Computed values

Formula; Space group; Theory; V/N [Å³ per atom]; measured
Sr2CaMoO6; P21/c; r2SCAN meta-GGA; 14; volume = 13.79 Å³/atom (diffraction)